r2SCAN meta-GGA gives cubic TaVMn2 [Fm-3m, no. 225] a magnetization M of 0.00 Bohr magnetons per atom.
r2SCAN meta-GGA predicts that ZnInON [Pca21] has a mass density of 6.38 g/cm^3, an E_hull (compound itself excluded from the hull) of 33 meV per atom and a cohesive energy of 3.71 eV/atom.
r2SCAN meta-GGA gives hexagonal ZnIn2Ga2O7 [P6_3mc, no. 186] (temperature: 300) a maximum directional lattice thermal conductivity at room temperature from the Boltzmann transport equation with r2SCAN of 20.65 W m⁻¹ K⁻¹, a r2SCAN-BTE orientationally averaged lattice thermal conductivity at room temperature in the isotopically pure limit of 18.28 W m⁻¹ K⁻¹, a τ_4ph⁻¹/τ_tot⁻¹ for heat-carrying modes (r2SCAN-BTE, T = 300 K) of 4.7 %, a κ-weighted median phonon MFP (r2SCAN, BTE, 300 K) of 90.7 nm, a r2SCAN phonon thermal conductivity in the a direction at room temperature from Boltzmann transport theory of 20.65 W m⁻¹ K⁻¹ and a lattice contribution to the thermal conductivity along b at room temperature (Boltzmann transport, r2SCAN meta-GGA) of 20.65 W m⁻¹ K⁻¹.
r2SCAN meta-GGA predicts that CaCuZnAl3 [P-6m2] has a modulus of rigidity of 52 GPa and a Young's modulus (Y) of 127 GPa.
r2SCAN meta-GGA predicts that the (001) surface of Cu3AlGeS5 [P21] has a γ_surf of 0.28 J/m².
r2SCAN+rVV10 gives tetragonal Ag2ZnSiTe4 [I-4, no. 82] (temperature: 300) a r2SCAN BTE lattice thermal conductivity along c at room temperature of 0.94 W m⁻¹ K⁻¹.
r2SCAN+rVV10 gives orthorhombic InGeP [Pmn2_1, no. 31] a magnetization M of 0.00 Bohr magnetons per atom.
HSE06 hybrid DFT predicts that Ga4Hf3Te8 [R-3m] has a computed bandgap energy of 0.00 eV.
r2SCAN meta-GGA predicts that tetragonal ZnPtO2 [P4_2/mmc, no. 131] has a percentage of the positive CTE contribution offset by negative-Grüneisen modes at room temperature (r2SCAN) of 37 %.
r2SCAN+rVV10 predicts that monoclinic YAsO3 [P2_1/c, no. 14] has a mean atomic volume of 13.2 A^3/atom.
HSE06 hybrid DFT predicts that rutile TiO2 [P42/mnm] has a mean atomic volume of 10.3 A^3/atom. Experiment gives it a volume of 10.41 Å³/atom (diffraction).
r2SCAN meta-GGA predicts that tetragonal Nb8V2Re4O7 [P4/mmm, no. 123] has a heat of formation of -1.55 eV/atom.
r2SCAN meta-GGA gives LiMn3Te4 [Pm-3m] a modulus of rigidity of 29 GPa and a Young's modulus (Y) of 74 GPa.
HSE06 hybrid DFT gives orthorhombic Ti3O3N2 [Cmcm, no. 63] a heat of formation of -2.50 eV/atom.
DD-RSH-CAM with spin-orbit coupling gives cubic Sr6ZrO8 [Fm-3m, no. 225] a computed bandgap energy of 6.91 eV.
r2SCAN meta-GGA predicts that the (110) surface of ZnCoRhO4 [Imma] (no spin) (remark: may be polar) has a γ_surf of 2.08 J/m².
PBEsol against the same mixture relaxed again predicts that monoclinic SrAg6Al4Ge2O12 [C2/m, no. 12] (compare: mixture) has an energy above the competing phase assemblage at the GGA-PBEsol level of 20 meV per atom.
r2SCAN meta-GGA predicts that tetragonal Li3TaTe4 [I-42m, no. 121] has a modulus of rigidity of 7 GPa and a Young's modulus (Y) of 18 GPa.
r2SCAN+rVV10 predicts that orthorhombic SrZnSb2 [Pnma, no. 62] has a heat of formation of -0.69 eV/atom.
r2SCAN meta-GGA gives rhombohedral Sc4S3 [R-3m, no. 166] a modulus of rigidity of 50 GPa and a Young's modulus (Y) of 128 GPa.
r2SCAN+U gives hexagonal PbCoSiO4 [P6_3, no. 173] (temperature: 300) a four-phonon scattering fraction for heat-carrying modes at room temperature from the Boltzmann transport equation with r2SCAN+U of 18.1 % and a phonon mean free path at 50% cumulative lattice thermal conductivity at room temperature (BTE, r2SCAN+U) of 18.1 nm.
the Boltzmann equation for a metal (r2SCAN, scaled by Ziman's formula, with PBEsol's spin-orbit correction) predicts that orthorhombic PdPt2Be6 [C222, no. 21] (spin-orbit: if heavy) has an electrical resistivity due to phonon scattering at 77 K in the Ziman approximation, using r2SCAN with any correction for spin-orbit interaction of 2.13 μΩ cm.
r2SCAN meta-GGA predicts that tetragonal ThPt15In2Sn2 [P4/mmm, no. 123] (elements: In and Sn) has a formation energy E_f of the most favorable In–Sn swap defect of 0.02 eV.
r2SCAN meta-GGA gives orthorhombic Mn2BeB [Amm2, no. 38] a heat of formation of -0.21 eV/atom.
r2SCAN meta-GGA gives orthorhombic MgBe2O3 [Pnma, no. 62] a maximum directional lattice thermal conductivity at room temperature from the Boltzmann transport equation with r2SCAN of 35.46 W m⁻¹ K⁻¹.
strained cells' levels (r2SCAN, without spin-orbit coupling) predicts that Th3P4-type Th3As4 (temperature: 600, bands: hse06, carriers: holes, doping: 19) has a hole deformation potential of 2.9 eV.
r2SCANh predicts that orthorhombic Ti7Ta4O24 [Pmmm, no. 47] has a mean atomic volume of 11.0 A^3/atom.
r2SCAN meta-GGA predicts that HoScS3 [Pnma] has a maximum directional lattice thermal conductivity at room temperature from the Boltzmann transport equation with r2SCAN of 2.27 W m⁻¹ K⁻¹.
r2SCAN meta-GGA predicts that tetragonal Ti2NbAg4Au2In(001) [P4/mmm, no. 123] has a γ_surf of 0.87 J/m².
TASK gives α-germanium(II) selenide [Pnma, no. 62] a computed smallest vertical gap minus fundamental gap at the TASK level of 0.00 eV.
r2SCAN meta-GGA gives Pd3Au2Cd [P-3m1] a plasma energy ħω_p (r2SCAN) of 5.39 eV, a ρ(300 K) for 8 nm × 8 nm wire from r2SCAN of 10.5 μΩ cm, a r2SCAN electron-phonon resistivity at 77 K in the Ziman approximation of 0.79 μΩ cm, a Drude relaxation time at room temperature of 44.1 fs, a temperature coefficient of resistivity (TCR) due to electron-phonon scattering at room temperature, calculated with r2SCAN of 0.345 % per K and a r2SCAN electrical resistivity anisotropy ratio (max/min) of 1.07.
Boltzmann equation in r2SCAN predicts that B8 magnesium telluride (temperature: 300) has an average κL at room temperature (BTE, r2SCAN) of 2.55 W m⁻¹ K⁻¹, a lattice contribution to the thermal conductivity along the least conducting axis at room temperature, calculated by solving the BTE with the r²SCAN functional of 2.18 W m⁻¹ K⁻¹, a κph anisotropy ratio (max/min, 300 K, r2SCAN-BTE) of 1.51, a mean phonon Γ/ω (r2SCAN, 300 K) of 5.4 % and a proportion of κL due to wave-like phonon tunnelling at room temperature (Boltzmann equation, r2SCAN) of 5.32 %.